Ga2Al3AsSb4 in Cm by DFT (PBEsol) → formation energy from the elements -0.15 eV/atom
MgPb3Se2Te2 in Cmmm by r2SCAN meta-GGA → formation energy from the elements -0.69 eV/atom
CeNF in R-3m by SevenNet-0 (machine-learned potential) → formation energy from the elements -2.61 eV/atom
Cd2GeSe4 in I-42m by DFT (PBEsol) → total-energy difference E − E_Aem2 -48.83 meV per atom
Mn3Fe3Pt2Ni2 in P4mm, at 6 GPa by HSE06 hybrid DFT → density of states N(E) averaged over approximately EF ± 0.2 eV 0.286 states/eV per atom, spin polarization P close to the Fermi level -24.65 %, maximum atom-resolved spin moment 4.037 Bohr magnetons
Mo2W7 in P-3m1 by r2SCAN meta-GGA → mean atomic volume 15.9 Å^3/atom
cubic quadruple perovskite LaMn7O12, at 8 GPa by HSE06 hybrid DFT → net magnetic moment μ 1.40 μB/atom; vs measured: LaMn7O12 (C2/m): net moment 0.2 μB/atom (a remanent moment, at a low temperature, by magnetisation measurements, on a polycrystal)
RhNiCuAl2 in P3m1, at 3 GPa by r2SCAN meta-GGA → density of states N(E) averaged over approximately EF ± 0.2 eV 0.456 states/eV per atom
Pb2LaTaO6 in R-3 by vdW-DF-C09 → calculated minimum direct band gap 2.658 eV
LiClF6 in R-3 by PBEsol+D3 (remark: doubtful: it relaxed to a cell whose proportions differ from the given one's by over 8%) → CBM effective mass 3.41 m_e
SnMg2F6 in P-62m, -0.5% uniaxial strain along [0001] by PBE0@PBE → calculated minimum direct band gap 6.146 eV
InAs in P63/mmc by BLYP → mean atomic volume 26.6 Å^3/atom; vs measured: InAs (F-43m): volume 27.79 Å³/atom (diffraction)